Simulation summary

hexagonal close-packed Zr was studied in PW91 (remark: doubtful), where its average electron speed at the Fermi level equals 2.893 10⁵ m/s.
LiBSiO<sub>4</sub> in I-4 (ε<sub>biax</sub> = +1.6% in the (001) plane) was studied in PET-OMAD-S (machine-learned potential), where its strain energy E<sub>s</sub> equals 2.166 meV atom⁻¹ and its mean in-plane stress (negative in compression) equals 2.278 GPa.
As measured, unstrained PbTiO3 (P4mm) has a volume of 12.66 Å³/atom (90 K, diffraction). tetragonal PbTiO3 in P4mm (-2% biaxial strain in the (001) plane) was studied in DFT (r2SCAN), where its atomic volume equals 13.2 Å3/atom.
Measurements on Al0.5In0.5P (alloy, F-43m) find a smallest direct gap of 2.69 eV (film, 5 K). Within r2SCAN+D4, InAlP<sub>2</sub> in P3m1 is found to have a computed minimum vertical band gap of 2.108 eV.
kotulskite (PdTe) in P6<sub>3</sub>/mmc (at p = 2 GPa) was studied in rev-vdW-DF2, where its electronic density of states near the Fermi level (within about 0.2 eV) equals 0.495 states/eV per atom and its average electron speed at the Fermi level equals 5.813 10⁵ m/s.
Experimentally, unstrained Ag (Fm-3m) has a volume of 17.05 Å³/atom (293 K, diffraction). Within DFT (PBE), Ag (ε<sub>biax</sub> = +0.75% in the (001) plane) is found to have an atomic volume of 17.9 Å3/atom.
Cu<sub>2</sub>HgI<sub>4</sub> in P-42m was studied in DFT (LDA), where its E<sub>f</sub> equals -0.60 eV/atom.
delafossite CuScO2 in R-3m was studied in PET-OMAD-S (machine-learned potential) (remark: without LO-TO splitting), where its highest phonon wavenumber at q = 0 (without LO–TO splitting) equals 687 1/cm.
In experiments on Li (Fm-3m), the volume is 21.35 Å³/atom (diffraction). Li in Fm-3m was studied in r2SCAN+rVV10, where its atomic volume equals 20.4 Å3/atom.
When unstrained InP (F-43m) is measured, the Young's modulus is 89 GPa and the Poisson's ratio is 0.292 (isotropic average of measured elastic constants). When unstrained InP (zincblende, F-43m) is measured, the shear modulus is 36.5 GPa (isotropic polycrystal average). Within DFT (PBEsol), InP (ε<sub>biax</sub> = -0.75% in the (111) plane) is found to have a Voigt–Reuss–Hill shear modulus of 31.99 GPa, a Young's modulus (Voigt–Reuss–Hill average) of 83.26 GPa, a strain energy E<sub>s</sub> of 1.250 meV atom⁻¹, a mean in-plane stress (negative in compression) of -1.058 GPa and a polycrystalline Poisson's ratio ν (Hill average) of 0.301.
YCo<sub>3</sub>B<sub>2</sub> in P6/mmm was studied in DFT (PBEsol), where its electronic density of states near the Fermi level (within about 0.4 eV) equals 0.645 states/eV per atom, its Voigt–Reuss–Hill shear modulus equals 132.0 GPa, its Young's modulus (Voigt–Reuss–Hill average) equals 331.4 GPa, its elastic constant C<sub>11</sub> equals 414.2 GPa, its elastic constant C<sub>12</sub> equals 105.0 GPa and its elastic constant C<sub>13</sub> equals 166.5 GPa.
Measurements on BaSe (Fm-3m) find a volume of 35.94 Å³/atom (diffraction). Within PET-MAD-S 1.6 (machine-learned potential), rock-salt BaSe in Fm-3m is found to have an atomic volume of 36.5 Å3/atom.